Crystal; Symmetry; Case; Functional; Remark; Result; expt.
LaIrSb; P31m, no. 157; neutral Sb-on-Ir antisite defect (Sb_{Ir}) (next to 6 La and 3 Sb), 27 atoms per supercell; r2SCAN meta-GGA; -; density of states within about 0.4 eV of the Fermi energy 0.438 states/eV per atom; -
Hf3S2SeTe3; Cm; -; r2SCAN+D3(BJ); -; density of states within about 0.4 eV of the Fermi energy 0.133 states/eV per atom; -
ZrPd2Si2; Cmc21, no. 36; -; r2SCAN+D3(BJ)-ATM; -; density of states within about 0.4 eV of the Fermi energy 0.377 states/eV per atom; -
Y5CuTe4; I4/m; Au substituting for Cu, 1 in 4; r2SCAN+SOC; -; density of states within about 0.4 eV of the Fermi energy 0.499 states/eV per atom; -
orthorhombic PtSi; Pnma, no. 62; substitutional Zr impurity at the Pt site (Zr_{Pt}), 6.25% Zr doping; HSEsol; -; density of states within about 0.4 eV of the Fermi energy 0.220 states/eV per atom; -
RuO2; P42/mnm, no. 136; -; DFT-LDA; -; density of states within about 0.4 eV of the Fermi energy 0.719 states/eV per atom; -
Ti4SnPN2; P-6m2; -; r2SCAN meta-GGA; -; density of states within about 0.4 eV of the Fermi energy 0.520 states/eV per atom; -
Zr2NbSe6; -; sheet; r2SCAN+D3(BJ)-ATM; doubtful; density of states within about 0.4 eV of the Fermi energy 0.424 states/eV per atom; -
La2Au4Al3Si; P-4m2, no. 115; neutral Si-on-Au antisite defect (Si_{Au}) (site 1 of 3), 30 atoms per supercell; OFR2; -; density of states within about 0.4 eV of the Fermi energy 0.435 states/eV per atom; -
Sc5SiTe5; P-1, no. 2; -; r2SCAN+SOC; -; density of states within about 0.4 eV of the Fermi energy 0.307 states/eV per atom; -
Au10Zn2Bi; P-1, no. 2; neutral missing Au atom (V_{Au}) (14-fold site), 26 atoms per supercell; HSE06 hybrid DFT; -; density of states within about 0.4 eV of the Fermi energy 0.273 states/eV per atom; -
Fe2Ir5Rh5; P-1, no. 2; neutral missing Ir atom (V_{Ir}) (next to 3 Fe, 3 Ir and 6 Rh), 36 atoms per supercell; DFT-LDA; not the ground state; "density of states within about 0.4 eV of the Fermi energy 1.171 states/eV per atom; spin polarization around the Fermi energy 3.80 %; net spin magnetization integrated over the cell 14.09 μ_B; highest spin moment of any atom 2.501 μ_B"; -
HfVS2Se2; Cm; -; rVV10; -; "density of states within about 0.4 eV of the Fermi energy 0.518 states/eV per atom; spin polarization around the Fermi energy 74.25 %; highest spin moment of any atom 1.159 μ_B"; -
L21 NbRu2Al; -; substitutional Si impurity at the Al site (Si_{Al}), 1/8 substitution; r2SCAN meta-GGA; -; density of states within about 0.4 eV of the Fermi energy 0.292 states/eV per atom; -
PdNi3B2; Fmm2, no. 42; -; WC; -; density of states within about 0.4 eV of the Fermi energy 0.608 states/eV per atom; -
ScFeGe; P4/nmm, no. 129; -; HSE06 hybrid DFT; -; "density of states within about 0.4 eV of the Fermi energy 0.345 states/eV per atom; spin polarization around the Fermi energy -43.67 %; highest spin moment of any atom 2.987 μ_B"; ScFeGe (hexagonal Fe2P-type, P-62m): ordered moment = 0.53 μB (single crystal, for Fe, 4 K, single-crystal neutron diffraction)
ScFe4P2; P42/mnm, no. 136; -; r2SCAN meta-GGA; -; "density of states within about 0.4 eV of the Fermi energy 0.557 states/eV per atom; spin polarization around the Fermi energy -38.36 %; highest spin moment of any atom 2.644 μ_B"; -
Pt2Se3Te; C2/m, no. 12; -; r2SCAN+rVV10; -; density of states within about 0.4 eV of the Fermi energy 0.278 states/eV per atom; -
LaV2Si2C; P4/mmm; Ge substituting for Si, 1 in 8; HSE06 hybrid DFT; -; density of states within about 0.4 eV of the Fermi energy 0.386 states/eV per atom; -
Sc5Si3; P63/mcm, no. 193; -; DFT (PBEsol); -; density of states within about 0.4 eV of the Fermi energy 0.700 states/eV per atom; -
Ti2Ir6B; Fm-3m; V substituting for Ti, 1 in 8; optB88-vdW; -; density of states within about 0.4 eV of the Fermi energy 0.506 states/eV per atom; -
Y2Pt4Ga3Si; P-4m2; Pb substituting for Si, 1 in 4; optB86b-vdW; -; density of states within about 0.4 eV of the Fermi energy 0.480 states/eV per atom; -
Zr6RhAs2; P31m, no. 157; neutral missing Zr atom (V_{Zr}) (13-fold site), 27 atoms per supercell; r2SCAN meta-GGA; -; density of states within about 0.4 eV of the Fermi energy 0.816 states/eV per atom; -
Mg5AgZn2; I4/mcm, no. 140; -; DFT-LDA; -; density of states within about 0.4 eV of the Fermi energy 0.313 states/eV per atom; -